Calculated properties

Q: What does DFT-HSE06 give for a (101)-oriented surface of tetragonal In4AuPd [#123] (7.4 Å thick layer)?
A: The work function is 4.06 eV.

Q: What does DFT-r2SCAN give for the Sn_Fe defect in cubic FeCo2Si [#225] (25% Sn substitution)?
A: The density of states within about 0.4 eV of the Fermi level is 0.241 states/eV per atom, the spin polarisation near the Fermi level is 16.28 %, the net spin moment of the cell is 19.99 μB and the largest spin moment on one atom is 3.114 μB.

Task: estimate the BEEF-vdW result for the O_N defect in CaF2-type uranium dinitride (on 1 of 32 sublattice sites) (remark: doubtful).
Answer: substitution energy -3.22 eV

Task: estimate the DFT-HSE06 result for Si2N2O [Cmc21].
Answer: formation energy -1.80 eV/atom
As measured, it has a formation enthalpy of -1.84 eV/atom (powder, 298.15 K, Knudsen-cell mass spectrometry).

Q: What does DFT-HSE06 give for Pt2AgSe3 [P-3m1]?
A: The mean electron effective mass is 0.24 m_e.

Q: What does DFT (LDA) give for the (001) surface of NiHfAs2 [Pnma] (6.5 Å film)?
A: The work function is 5.15 eV.

Q: What does TASK give for trigonal Cd2ZnBe3Se3Te3 [#157]?
A: The mean electron effective mass is 0.21 m_e.

Q: What does DFT-r2SCAN give for a (101)-oriented surface of tetragonal ordered Rb2S0.5Se0.5 [#123] (9.0 Å thick layer)?
A: The ionization energy is 3.08 eV.

Task: estimate the DFT-HSE06 result for the neutral V_Te defect (site 1 of 2) in rhombohedral Y8BTe4S3 [#166] (32-atom host supercell).
Answer: density of states within about 0.4 eV of the Fermi level 0.327 states/eV per atom

Task: estimate the DFT-HSE06 result for a (110)-oriented surface of tetragonal ordered Mg0.5Zn0.5La [#123] (5.3 Å thick layer).
Answer: work function 2.88 eV

Task: estimate the DFT-PBEsol result for the Hf_K defect in orthorhombic KNbO3 (potassium niobate) [#38] (25% Hf substitution) (remark: doubtful: the moment doesn't fit the electron count, so bands are partly filled on this k-mesh).
Answer: net spin moment of the cell 0.733 μB and largest spin moment on one atom 0.094 μB

Task: estimate the DFT-PBEsol result for a (001)-oriented surface of orthorhombic Ni3P (trinickel phosphide) [#63] (16.4 Å thick layer).
Answer: calculated band gap 0.00 eV
Experimentally, bulk Ni3P (I-4) has a band gap of 0 eV (a metal, no gap).

Q: What does DFT-r2SCAN give for the neutral V_Ag defect (site 3 of 3) in trigonal In6Ag3Ni [#156] (30-atom host supercell)?
A: The density of states within about 0.4 eV of the Fermi level is 0.340 states/eV per atom.

Q: What does DFT-PBEsol give for the Se_P defect (site 3 of 7) in orthorhombic Al2GaIn4P7 [#44] (on 1 of 14 sublattice sites)?
A: The substitution energy is 0.42 eV.

Task: estimate the DFT-r2SCAN result for orthorhombic CoIr2Ru2 [#71].
Answer: net magnetic moment 0.30 μB/atom

Q: What does DFT-HSE06 give for a (11-20)-oriented surface of rhombohedral KIrF6 (potassium hexafluoroiridate(V)) [#166] (7.6 Å thick layer)?
A: The surface energy is 0.06 J/m2.